Simulation summary

crystal & symmetry & system & method & remark & result & experiment \\
\hline
Zr$_{2}$N$_{2}$O & I4/mmm & under an applied pressure of 4.5 GPa & DFT (PBEsol) & - & unit-cell parameter a 3.944 angstrom; c lattice constant 10.96 angstrom; crystal density 4.413 g/cm^3; nearest-neighbor distance averaged over all atoms 2.016 angstrom & - \\
Li3Cd & Fm-3m & +0.75% uniaxial strain along [111] & DFT (PBEsol) & - & unit-cell parameter a 6.574 angstrom; crystal density 3.115 g/cm^3; nearest-neighbor distance averaged over all atoms 2.841 angstrom; shortest Li–neighbor distance in the first coordination shell 2.840 angstrom; longest Li–X distance (X = first-shell neighbor) 2.866 angstrom; avg. transverse strain ε$_{T}$ -0.174 % & - \\
Cd$_{4}$SSe$_{3}$ & P3m1 & - & DFT (r2SCAN) & - & unit-cell parameter a 4.298 angstrom; c lattice constant 14.02 angstrom; crystal density 5.320 g/cm^3; nearest-neighbor distance averaged over all atoms 2.614 angstrom & - \\
cubic hafnia & Fm-3m & - & DFT (PBE) & - & unit-cell parameter a 5.072 angstrom; crystal density 10.71 g/cm^3; nearest-neighbor distance averaged over all atoms 2.196 angstrom & a = 5.11 Å (cubic), density 10.43 g/cm³ (cubic) \\
Co$_{2}$Ni$_{3}$Cu$_{2}$ & Cm & under uniaxial strain of +0.8% in the [001] direction & DFT (PBEsol) & - & unit-cell parameter a 8.182 angstrom; lattice parameter b 2.452 angstrom; c lattice constant 7.486 angstrom; crystal density 9.362 g/cm^3; nearest-neighbor distance averaged over all atoms 2.432 angstrom; shortest Cu–neighbor distance in the first coordination shell 2.445 angstrom & - \\
LiPtF$_{6}$ & R-3 & (0001) biaxial strain, ε = +1.5% & DFT (PBEsol) & doubtful & unit-cell parameter a 5.087 angstrom & unstrained LiPtF6 (R-3): a = 5.024, c = 13.623 Å \\
HgZnTe$_{2}$ & R3m & - & DFT (PBEsol) & - & unit-cell parameter a 4.448 angstrom; c lattice constant 21.85 angstrom; crystal density 6.937 g/cm^3; nearest-neighbor distance averaged over all atoms 2.681 angstrom; shortest Te–neighbor distance in the first coordination shell 2.627 angstrom; longest Te–X distance (X = first-shell neighbor) 2.797 angstrom & - \\
YHfZr3AlN2 & P3m1 & at 15 GPa & DFT (PBEsol) & - & unit-cell parameter a 3.135 angstrom; c lattice constant 14.77 angstrom; crystal density 7.875 g/cm^3; nearest-neighbor distance averaged over all atoms 2.396 angstrom; shortest N–neighbor distance in the first coordination shell 2.172 angstrom; longest N–X distance (X = first-shell neighbor) 2.228 angstrom & - \\
Zr$_{2}$Si$_{3}$C$_{3}$Sn$_{2}$ & P3m1 & under an applied pressure of 6 GPa & DFT (r2SCAN) & - & unit-cell parameter a 3.146 angstrom; c lattice constant 18.41 angstrom; crystal density 5.682 g/cm^3; nearest-neighbor distance averaged over all atoms 2.113 angstrom; shortest Si–neighbor distance in the first coordination shell 1.803 angstrom; longest Si–X distance (X = first-shell neighbor) 1.925 angstrom & - \\
ZrRu$_{3}$C & Pm-3m & - & DFT (PBE) & - & unit-cell parameter a 4.090 angstrom; crystal density 9.864 g/cm^3; nearest-neighbor distance averaged over all atoms 2.214 angstrom; shortest Zr–neighbor distance in the first coordination shell 2.892 angstrom; longest Zr–X distance (X = first-shell neighbor) 2.892 angstrom & - \\
ScInN2 & C2/m & +1% biaxial strain in the (001) plane & DFT (PBEsol) & - & unit-cell parameter a 14.25 angstrom; lattice parameter b 3.280 angstrom; c lattice constant 6.372 angstrom; crystal density 6.468 g/cm^3; nearest-neighbor distance averaged over all atoms 2.258 angstrom; shortest In–neighbor distance in the first coordination shell 2.300 angstrom & - \\
Ge$_{2}$CO$_{6}$ & C222 & under an applied pressure of 2.5 GPa & DFT (PBE) & - & unit-cell parameter a 5.005 angstrom; lattice parameter b 8.547 angstrom; c lattice constant 5.523 angstrom; crystal density 3.561 g/cm^3; nearest-neighbor distance averaged over all atoms 1.546 angstrom; shortest C–neighbor distance in the first coordination shell 1.386 angstrom & - \\
TiVGe$_{4}$ & F222 & (001) biaxial strain, ε = -1.6% & DFT (PBEsol) & - & unit-cell parameter a 4.826 angstrom; lattice parameter b 8.282 angstrom; c lattice constant 8.727 angstrom; crystal density 7.414 g/cm^3; nearest-neighbor distance averaged over all atoms 2.586 angstrom; shortest V–neighbor distance in the first coordination shell 2.590 angstrom & - \\
WMo & Cmme & (010) biaxial strain, ε = +1% & DFT (PBE) & - & unit-cell parameter a 3.200 angstrom; lattice parameter b 4.450 angstrom; c lattice constant 9.070 angstrom; crystal density 14.39 g/cm^3; nearest-neighbor distance averaged over all atoms 2.741 angstrom; shortest Mo–neighbor distance in the first coordination shell 2.741 angstrom & - \\
PZT 50/50 (Pb$_{2}$ZrTiO$_{6}$) & I4/m & (001) biaxial strain, ε = -1.2% & DFT (PBEsol) & - & unit-cell parameter a 5.584 angstrom; c lattice constant 8.195 angstrom; crystal density 8.441 g/cm^3; nearest-neighbor distance averaged over all atoms 2.099 angstrom; shortest Pb–neighbor distance in the first coordination shell 2.608 angstrom; longest Pb–X distance (X = first-shell neighbor) 3.107 angstrom & - \\
Mg2ScGa3O8 & Cm & -0.75% biaxial strain in the (001) plane & DFT (PBE) & - & unit-cell parameter a 16.92 angstrom; lattice parameter b 3.261 angstrom; c lattice constant 5.744 angstrom; crystal density 4.538 g/cm^3; nearest-neighbor distance averaged over all atoms 1.966 angstrom; shortest Ga–neighbor distance in the first coordination shell 1.891 angstrom & - \\
Cs$_{2}$Zn$_{3}$N$_{2}$Se & P6/mmm & under an applied pressure of 3 GPa & DFT (PBE) & - & unit-cell parameter a 6.233 angstrom; c lattice constant 6.510 angstrom; crystal density 4.314 g/cm^3; nearest-neighbor distance averaged over all atoms 2.388 angstrom; shortest N–neighbor distance in the first coordination shell 1.799 angstrom; longest N–X distance (X = first-shell neighbor) 1.799 angstrom & - \\
SiO2 & P6422 & -1.5% uniaxial strain along [1-100] & DFT (PBEsol) & - & unit-cell parameter a 5.031 angstrom; c lattice constant 5.610 angstrom; crystal density 2.413 g/cm^3; nearest-neighbor distance averaged over all atoms 1.615 angstrom; shortest Si–neighbor distance in the first coordination shell 1.614 angstrom; longest Si–X distance (X = first-shell neighbor) 1.617 angstrom & unstrained SiO2 (high quartz (hexagonal, called α in source), P6222): density 2.533 g/cm³ (high-temperature form); unstrained SiO2 (β-quartz, P6222): a = 5.02, c = 5.48 Å \\
CoPt$_{2}$Ni & Cmmm & (010) biaxial strain, ε = -1% & DFT (PBEsol) & - & unit-cell parameter a 5.292 angstrom; lattice parameter b 7.302 angstrom; c lattice constant 2.644 angstrom; crystal density 16.50 g/cm^3; nearest-neighbor distance averaged over all atoms 2.614 angstrom; shortest Pt–neighbor distance in the first coordination shell 2.614 angstrom & - \\
Cr3Te4 & C2/m & spins ferromagnetic & DFT (PBEsol) & - & unit-cell parameter a 13.69 angstrom; lattice parameter b 3.921 angstrom; c lattice constant 6.836 angstrom; crystal density 6.860 g/cm^3; nearest-neighbor distance averaged over all atoms 2.697 angstrom; lattice angle β of the conventional cell 118.4 deg & Cr3Te4 (monoclinic, C2/m): a = 14.02, b = 3.94, c = 6.87 Å (powder XRD, on the paper's own axes) \\
Au$_{4}$GaPb & R3 & under an applied pressure of 6 GPa & DFT (PBEsol) & - & unit-cell parameter a 5.358 angstrom; c lattice constant 13.34 angstrom; crystal density 16.00 g/cm^3; nearest-neighbor distance averaged over all atoms 2.759 angstrom; shortest Ga–neighbor distance in the first coordination shell 2.731 angstrom; longest Ga–X distance (X = first-shell neighbor) 2.731 angstrom & - \\
PbSiP2 & R3m & -0.8% biaxial strain in the (0001) plane & PBE+D3(BJ) & - & unit-cell parameter a 3.704 angstrom; crystal density 4.921 g/cm^3; nearest-neighbor distance averaged over all atoms 2.338 angstrom; shortest P–neighbor distance in the first coordination shell 2.192 angstrom; longest P–X distance (X = first-shell neighbor) 2.335 angstrom; strain along the (0001) plane normal 0.096 % & - \\
CrPt2CoO4 & C2/m & +0.75% biaxial strain in the (001) plane & DFT (PBEsol) & - & unit-cell parameter a 12.22 angstrom; lattice parameter b 2.877 angstrom; c lattice constant 4.853 angstrom; crystal density 11.12 g/cm^3; nearest-neighbor distance averaged over all atoms 1.940 angstrom; shortest O–neighbor distance in the first coordination shell 1.914 angstrom & - \\
Ga$_{2}$AlSb$_{3}$ & I-4m2 & - & DFT (PBE) & - & unit-cell parameter a 4.407 angstrom; c lattice constant 18.51 angstrom; crystal density 4.911 g/cm^3; nearest-neighbor distance averaged over all atoms 2.689 angstrom & - \\
CuMnO$_{2}$ & C2/m & - & DFT (PBEsol) & - & unit-cell parameter a 5.527 angstrom; lattice parameter b 2.875 angstrom; c lattice constant 5.841 angstrom; crystal density 5.537 g/cm^3; nearest-neighbor distance averaged over all atoms 1.847 angstrom; lattice angle β of the conventional cell 103.6 deg & a = 5.592, b = 2.883, c = 5.892 Å (on the paper's own axes), density 5.46 g/cm³ (crednerite, calculated from X-ray cell) \\
As4Se3S3 & - & sheet, +1% uniaxial strain along a shortest lattice vector & DFT (PBE) & doubtful & unit-cell parameter a 4.579 angstrom & - \\
YLuO3 & R32 & - & DFT (PBE) & - & unit-cell parameter a 5.746 angstrom; c lattice constant 15.11 angstrom; crystal density 7.194 g/cm^3; nearest-neighbor distance averaged over all atoms 2.224 angstrom; shortest O–neighbor distance in the first coordination shell 2.214 angstrom; longest O–X distance (X = first-shell neighbor) 2.368 angstrom & - \\
Co2ZrSi2 & I4/mmm & - & DFT (PBE) & - & unit-cell parameter a 3.742 angstrom; c lattice constant 9.674 angstrom; crystal density 6.504 g/cm^3; nearest-neighbor distance averaged over all atoms 2.374 angstrom; shortest Co–neighbor distance in the first coordination shell 2.244 angstrom; longest Co–X distance (X = first-shell neighbor) 2.244 angstrom & - \\
WC-type niobium nitride & - & (0001) biaxial strain, ε = -1.5% & DFT (PBEsol) & - & unit-cell parameter a 2.890 angstrom; c lattice constant 2.872 angstrom; crystal density 8.546 g/cm^3; nearest-neighbor distance averaged over all atoms 2.201 angstrom; shortest Nb–neighbor distance in the first coordination shell 2.201 angstrom; longest Nb–X distance (X = first-shell neighbor) 2.201 angstrom & unstrained NbN (B1 (NaCl), Fm-3m): density 8.43 g/cm³; unstrained NbN (WC type, P-6m2): a = 2.95, c = 2.772 Å (N-deficient, NbN0.80-NbN0.90) \\
PbSi$_{2}$C$_{3}$ & P3m1 & - & DFT (PBEsol) & - & unit-cell parameter a 3.282 angstrom; c lattice constant 8.171 angstrom; crystal density 6.521 g/cm^3; nearest-neighbor distance averaged over all atoms 1.926 angstrom & - \\
HfZrN & Cmmm & under an applied pressure of 16 GPa & DFT (PBEsol) & - & unit-cell parameter a 7.306 angstrom; lattice parameter b 7.419 angstrom; c lattice constant 3.179 angstrom; crystal density 10.94 g/cm^3; nearest-neighbor distance averaged over all atoms 2.170 angstrom; shortest Zr–neighbor distance in the first coordination shell 2.187 angstrom & - \\
purple gold (AuAl$_{2}$) & - & under an applied pressure of 6 GPa & DFT (PBEsol) & - & unit-cell parameter a 5.909 angstrom; crystal density 8.080 g/cm^3; nearest-neighbor distance averaged over all atoms 2.559 angstrom; shortest Au–neighbor distance in the first coordination shell 2.559 angstrom; longest Au–X distance (X = first-shell neighbor) 2.559 angstrom; volumetric strain -4.564 % & AuAl2 (C1 (fluorite or antifluorite type), Fm-3m) at ambient pressure: a = 5.99 Å; AuAl2 (fcc, Fm-3m) at ambient pressure: density 7.71 g/cm³ (X-ray density from lattice constant) \\